Computed values

Calculations on SrCaTi2O6 [Cmmm, orthorhombic] (+1% biaxial strain parallel to (001)) with DFT-r2SCAN yield a cell length a of 7.737 Å, a b-axis lattice constant of 7.825 Å, a c lattice constant of 3.883 Å, a D_calc of 4.513 g/cm3, a mean nearest-neighbor separation of 2.075 Å and a minimum first-shell coordination distance d_min of O of 1.941 Å.
With DFT-PBEsol, we obtain for Hf2Ta3C5 [R-3m, rhombohedral] (+0.5% [1-100] uniaxial strain) a cell length a of 3.199 Å, a c lattice constant of 39.02 Å, a D_calc of 13.87 g/cm3, a mean nearest-neighbor separation of 2.245 Å, a minimum first-shell coordination distance d_min of C of 2.228 Å and a longest C bond length in the first coordination shell of 2.304 Å.
With DFT-r2SCAN, we obtain for SnPbSeTe [P4/mmm, tetragonal] (+1.5% [001] uniaxial strain) a cell length a of 4.461 Å, a c lattice constant of 6.372 Å, a D_calc of 6.973 g/cm3, a mean nearest-neighbor separation of 3.154 Å, a minimum first-shell coordination distance d_min of Te of 3.154 Å and a longest Te bond length in the first coordination shell of 3.186 Å.
With DFT-PBEsol, we obtain for In2GaAlP4 [Cm, monoclinic] a cell length a of 26.22 Å, a b-axis lattice constant of 4.001 Å, a c lattice constant of 6.941 Å, a D_calc of 4.123 g/cm3, a mean nearest-neighbor separation of 2.404 Å and an angle between the a and c axes of the conventional cell of 95.09 degrees.
Calculations on Fe2VF9 [P-3m1] with PBE+U yield a cell length a of 5.530 Å and a c lattice constant of 6.770 Å.
With DFT-PBE, we obtain for Zr3Fe2Sb3P [P63/mcm, hexagonal] a cell length a of 8.399 Å and a c lattice constant of 5.688 Å.
With DFT-PBEsol, we obtain for NaLaFeTaO6 [F-43m, cubic] (P = 9 GPa) (remark: doubtful) a cell length a of 7.589 Å, a D_calc of 7.518 g/cm3, a mean nearest-neighbor separation of 2.027 Å, a minimum first-shell coordination distance d_min of Na of 2.683 Å, a longest Na bond length in the first coordination shell of 2.683 Å and a relative volume change of -9.288 %.
With DFT-PBE, we obtain for PbSnSTe [R3m] (-1.2% biaxial strain in the (11-20) plane) a cell length a of 4.350 Å, a c lattice constant of 21.32 Å, a D_calc of 6.852 g/cm3, a mean nearest-neighbor separation of 2.937 Å, a minimum first-shell coordination distance d_min of S of 2.833 Å and an out-of-plane strain normal to (11-20) of 0.930 %.
Calculations on Ag5NiSn2 [Pm, monoclinic] (+1.2% biaxial strain parallel to (100)) with DFT-PBEsol yield a cell length a of 5.751 Å, a b-axis lattice constant of 4.697 Å, a c lattice constant of 10.26 Å, a D_calc of 10.01 g/cm3, a mean nearest-neighbor separation of 2.797 Å and a minimum first-shell coordination distance d_min of Ni of 2.694 Å.
With DFT-PBE, we obtain for Ca3Ag3P2As [P-6, hexagonal] a cell length a of 7.130 Å, a c lattice constant of 4.233 Å, a D_calc of 5.173 g/cm3 and a mean nearest-neighbor separation of 2.784 Å.
With DFT-r2SCAN, we obtain for TiWGe [P-62m, hexagonal] (-1% biaxial strain parallel to (11-20)) a cell length a of 6.994 Å, a c lattice constant of 3.273 Å, a D_calc of 10.82 g/cm3, a mean nearest-neighbor separation of 2.586 Å, a minimum first-shell coordination distance d_min of W of 2.487 Å and a longest W bond length in the first coordination shell of 2.615 Å.
Calculations on ilmenite-type LiNbO3 [R-3] with DFT-PBEsol yield a cell length a of 5.193 Å, a c lattice constant of 14.16 Å, a D_calc of 4.456 g/cm3 and a mean nearest-neighbor separation of 1.936 Å. Experiment gives LiNbO3 (R-3) a = 5.212, c = 14.356 Å (powder, Powder X-ray Rietveld refinement). Experiment gives LiNbO3 (R3c) a density of 4.644 g/cm³ (single crystal, congruent composition).
Calculations on WMoS2Se2 [Pm, monoclinic] (-1.5% biaxial strain parallel to (001)) with PBE+D3(BJ) yield a cell length a of 5.484 Å, a b-axis lattice constant of 3.169 Å, a c lattice constant of 12.67 Å, a D_calc of 7.653 g/cm3, a mean nearest-neighbor separation of 2.437 Å and a minimum first-shell coordination distance d_min of Mo of 2.386 Å.
With DFT-PBEsol, we obtain for Fe3Al [Fm-3m] (at 5 GPa) a cell length a of 5.614 Å, a D_calc of 7.302 g/cm3, a mean nearest-neighbor separation of 2.431 Å, a minimum first-shell coordination distance d_min of Al of 2.431 Å, a longest Al bond length in the first coordination shell of 2.431 Å and a relative volume change of -2.501 %. When Fe3Al (DO3, Fm-3m) at ambient pressure is measured, a = 5.78 Å (given for 25-35 at.% Al). When Fe3Al (Fm-3m) at ambient pressure is measured, the density is 6.72 g/cm³.
Calculations on TaWSe4 [P-6m2] (+0.75% uniaxial strain along [11-20]) with PBE+D3(BJ) yield a cell length a of 3.362 Å, a c lattice constant of 12.51 Å, a D_calc of 9.190 g/cm3, a mean nearest-neighbor separation of 2.562 Å, a minimum first-shell coordination distance d_min of Ta of 2.579 Å and a longest Ta bond length in the first coordination shell of 2.584 Å. In the lab, unstrained W0.50Ta0.50Se2 (alloy, CdCl2 type, R-3m) shows a density of 8.999 g/cm³ (powder, X-ray density).
With DFT-PBEsol, we obtain for Na6AsPS4Se4 [P1, triclinic] (+0.5% biaxial strain parallel to (001)) a cell length a of 7.126 Å, a b-axis lattice constant of 7.156 Å, a c lattice constant of 7.129 Å, a D_calc of 3.145 g/cm3, a mean nearest-neighbor separation of 2.449 Å and a minimum first-shell coordination distance d_min of S of 2.055 Å.
With PBE+D3(BJ), we obtain for SbNbBi2I2 [P-6m2, hexagonal] a cell length a of 3.616 Å, a c lattice constant of 15.05 Å, a D_calc of 8.638 g/cm3 and a mean nearest-neighbor separation of 3.070 Å.
With PBE+U, we obtain for AgV6O15F [Amm2, orthorhombic] a cell length a of 3.668 Å, a b-axis lattice constant of 10.14 Å and a c lattice constant of 14.29 Å.
Calculations on TaV6N7 [R-3, rhombohedral] with DFT-r2SCAN yield a cell length a of 7.842 Å, a c lattice constant of 7.127 Å, a D_calc of 7.673 g/cm3 and a mean nearest-neighbor separation of 1.950 Å.
With PBE+D3(BJ), we obtain for LiSbCl2I2 [P3m1, trigonal] (P = 3 GPa) a cell length a of 3.658 Å, a c lattice constant of 12.66 Å, a D_calc of 5.132 g/cm3, a mean nearest-neighbor separation of 2.740 Å and an average distance from the Li site to its 6 nearest neighbors of 2.672 Å.
Calculations on Cr3CBi [Cmcm] with DFT-PBE yield a cell length a of 3.073 Å, a b-axis lattice constant of 12.28 Å and a c lattice constant of 7.652 Å.
With DFT-r2SCAN, we obtain for CdSiNSb [P3m1, trigonal] a cell length a of 3.881 Å, a c lattice constant of 6.508 Å, a D_calc of 5.403 g/cm3, a mean nearest-neighbor separation of 2.075 Å, a minimum first-shell coordination distance d_min of Sb of 2.577 Å and a longest Sb bond length in the first coordination shell of 2.887 Å.
Calculations on CsSnIBr2 perovskite [P4/mmm, tetragonal] (-1% [110] uniaxial strain) with DFT-r2SCAN yield a cell length a of 5.834 Å, a c lattice constant of 6.262 Å, a D_calc of 4.195 g/cm3, a mean nearest-neighbor separation of 3.195 Å, a minimum first-shell coordination distance d_min of Sn of 2.917 Å and a longest Sn bond length in the first coordination shell of 3.131 Å.
Calculations on Cd2HgZnS4 [P3m1, trigonal] (+0.8% biaxial strain parallel to (0001)) with DFT-r2SCAN yield a cell length a of 4.100 Å, a c lattice constant of 13.36 Å, a D_calc of 5.283 g/cm3, a mean nearest-neighbor separation of 2.476 Å, a minimum first-shell coordination distance d_min of Cd of 2.531 Å and a longest Cd bond length in the first coordination shell of 2.539 Å.